DFT results

Within DFT (PBEsol), pyrite-type PdN2 (space group Pa-3) is found to have an atomic volume of 9.6 Å³ per atom.

Au2HgGeS2Se2 (space group No. 5) was studied in DFT (PBEsol) (remark: doubtful), where its εs equals 13.2.

C40 vanadium disilicide was studied in DFT (r2SCAN), where its N(E) within ~0.2 eV of EF equals 0.545 states/eV per atom.

β-V2O5 (space group P21/m) was studied in optB88-vdW, where its atomic volume equals 11.5 Å³ per atom. Experimentally, V2O5 (Pmmn) has a volume of 12.65 Å³/atom (diffraction).

Within PET-OMat-S (machine-learned potential), ordered BeS0.5Te0.5 (space group No. 122) ((001) in-plane biaxial strain of +3.6%, no out-of-plane cell relaxation) is found to have a strain energy per atom of 22.17 meV/atom and a ⟨σ∥⟩ (tension positive) of 5.052 GPa.

Within DFT (PBEsol), ordered SrScIn0.5Ga0.5 (space group No. 74) is found to have an atomic volume of 29.5 Å³ per atom.

Mo3PtGeSi3 (space group No. 99) was studied in PET-MAD-S 1.6 (machine-learned potential), where its lowest q = 0 optical phonon frequency ν_opt (minus sign if imaginary) equals 46.74 cm^-1.

CrB-type yttrium monosilicide (space group No. 63) ((100) in-plane biaxial strain of +3%, no out-of-plane cell relaxation) was studied in DFT (PBEsol), where its computed VBM–CBM gap equals 0.00 eV. As measured, unstrained YSi (Cmcm) has a band gap of 0 eV (metallic, no gap).